Calculated properties

- ordered Na$_{0.5}$Li$_{0.5}$O [P6$_3$/mmc, No. 194], (11$\bar{2}$0)-oriented surface, 8.2 Å film: HISS calculated smallest direct gap 4.603 eV
- Be$_2$HgZn$_3$S$_6$ [C2, No. 5]: HSE06 lattice constant a 11.80 Å, lattice constant b 5.321 Å, lattice constant c 7.492 Å, density 4.508 g/cm³, mean distance to the nearest neighbour 2.205 Å, β of the conventional cell 108.1 °
- In5GaP2As4 [P3m1], neutral In-on-P antisite (next to 4 In), 36-atom cell: r²SCAN (remark: doubtful: the moment doesn't fit the electron count, so bands are partly filled on this k-mesh) calculated gap between filled and empty levels 0.000 eV
- Al$_3$B$_3$P$_4$As$_2$ [Cm, No. 8], In on the Al site ($\mathrm{In_{Al}}$) (site 1 of 3), 1 in 6: HSE06 calculated widest gap near the Fermi level 0.877 eV, calculated gap between filled and empty levels 0.877 eV
- FeSeO3F [P21/c]: r²SCAN (remark: not the ground state) lattice constant a 5.019 Å, lattice constant b 5.150 Å, lattice constant c 12.42 Å [expt.: a = 4.956 Å (single crystal, 293 K, single-crystal diffraction, on the paper's own axes)]
- IrCuZn$_6$ [Pmm2, No. 25], Au on the Cu site ($\mathrm{Au_{Cu}}$), 1 in 4: r²SCAN lattice constant a 4.293 Å, lattice constant b 5.319 Å, lattice constant c 4.782 Å, mean distance from the doped site to its 12 nearest neighbours 2.734 Å, change in volume per atom 1.520 %
- La$_2$Rh$_2$Pd [P4/mbm, No. 127], (1 0 0)-oriented surface, 11.0 Å film: r²SCAN+SOC work function 3.05 eV
- FeCoSi [P$\bar{6}$2m, No. 189]: r²SCAN volume 11.4 Å³ per atom
- Pt4Sn [I4/m], (101) surface, 10.2 Å film: HSE06 (remark: doubtful: it includes the strain energy of another functional's geometry) surface energy 1.71 J/m²
- In$_8$PAs$_3$Sb$_4$ [Pm, No. 6], neutral As vacancy ($\mathrm{V_{As}}$) (site 3 of 3), 32-atom cell, from the pure elements: HSE06 (remark: doubtful: it includes the strain energy of another functional's geometry) defect formation energy 2.78 eV
- FeZn$_2$ [I4$_1$/amd, No. 141]: MACE-MPA-0 (machine-learned potential) elastic constant C44 72.02 GPa, Poisson's ratio (Hill average) 0.318, longitudinal speed of sound in a polycrystal 4.726 km/s, transverse speed of sound in a polycrystal 2.439 km/s, elastic Debye temperature 343.4 K
- SrScP [P4/nmm]: HSE03 calculated band gap 0.00 eV
- NbRhNi [Amm2, No. 38]: optPBE-vdW energy of formation -0.37 eV per atom
- monoclinic Sc8P2TeSeS4 [No. 12]: SOGGA density of states within about 0.4 eV of the Fermi level 0.470 states/eV per atom
- Sr4Au2N [I4/mmm], (100) surface, 12.6 Å film: rev-vdW-DF2 density of states within about 0.2 eV of the Fermi level 0.501 states/eV per atom
- BaAu3Si [I4mm], (100) surface, 4.7 Å film: GGA-PBEsol work function 3.43 eV
- Cd2HgS3 [Cm], Zn substituting for Cd (site 4 of 4), 1 in 12: LDA calculated widest gap near the Fermi level 0.322 eV, calculated gap between filled and empty levels 0.322 eV
- CsFe$_2$S$_3$ [C2/m, No. 12], neutral Fe vacancy ($\mathrm{V_{Fe}}$), 24-atom cell: HSE06 calculated widest gap near the Fermi level 1.165 eV, calculated gap between filled and empty levels 0.699 eV, net spin moment of the cell 2 μB, largest spin moment on one atom 3.358 μB
- Ba$_2$ZrPdO$_6$ [Fm$\bar{3}$m, No. 225], Ta on the Zr site ($\mathrm{Ta_{Zr}}$), 1 in 4: SCAN+rVV10 net spin moment of the cell 1 μB, largest spin moment on one atom 0.266 μB
- CaMg$_5$La$_2$ [C2/m, No. 12]: optB88-vdW density of states within about 0.4 eV of the Fermi level 0.805 states/eV per atom
- ordered Hf$_{0.2}$Ti$_{0.8}$N [Immm, No. 71], (0 1 0)-oriented surface, 8.6 Å film: r²SCAN surface energy 1.58 J/m²
- ScNbFeSi2 [C2/m]: r²SCAN volume 15.1 Å³ per atom
- Cd$_3$ZnS$_3$Te [P1, No. 1], neutral Te vacancy ($\mathrm{V_{Te}}$) (next to 2 Cd and 2 Zn), 32-atom cell, from the pure elements: GGA-PBEsol defect formation energy 2.40 eV
- Pd$_3$V$_2$S$_8$ [P$\bar{3}$m1, No. 164]: sX-LDA calculated band gap 1.75 eV
- Hf$_2$Ru [P4/mmm, No. 123]: HISS density of states within about 0.2 eV of the Fermi level 0.511 states/eV per atom
- V$_4$Ni$_2$P$_3$ [Amm2, No. 38], (0 1 0)-oriented surface, 20.9 Å film: r²SCAN density of states within about 0.2 eV of the Fermi level 0.732 states/eV per atom
- Co$_3$CuS$_8$ [R$\bar{3}$, No. 148]: HISS density of states within about 0.4 eV of the Fermi level 0.270 states/eV per atom
- Nb$_3$MoS$_7$Se [R3m, No. 160], neutral Se interstitial ($\mathrm{Se_{i}}$), 36-atom cell, from the pure elements: SevenNet-0 (machine-learned potential) (remark: doubtful: it includes the strain energy of another functional's geometry) defect formation energy 1.72 eV
- LaPdPb [P$\bar{6}$2m, No. 189], (10$\bar{1}$0)-oriented surface, 20.1 Å film: vdW-DF3-opt2 (remark: doubtful: it includes the strain energy of another functional's geometry) surface energy 1.15 J/m²
- Sc2BiSbTe6 [Pm]: PET-OMat-S+D3(BJ) (machine-learned potential) shear modulus (Hill average) 24.36 GPa, Young's modulus (Hill average) 61.04 GPa, Poisson's ratio (Hill average) 0.253
- Mg$_4$Sn$_3$Ge$_3$O$_{16}$ [P3m1, No. 156], neutral Mg vacancy ($\mathrm{V_{Mg}}$) (site 2 of 4), 26-atom cell: DD-r²SCANH (remark: doubtful: the k-mesh, or the interpolation on it, may be too coarse) calculated gap between filled and empty levels 0.647 eV
- CoPt$_5$ [Cmmm, No. 65], (0 1 0)-oriented surface, 11.6 Å film: r²SCAN+rVV10 (remark: doubtful: it includes the strain energy of another functional's geometry) surface energy 2.33 J/m²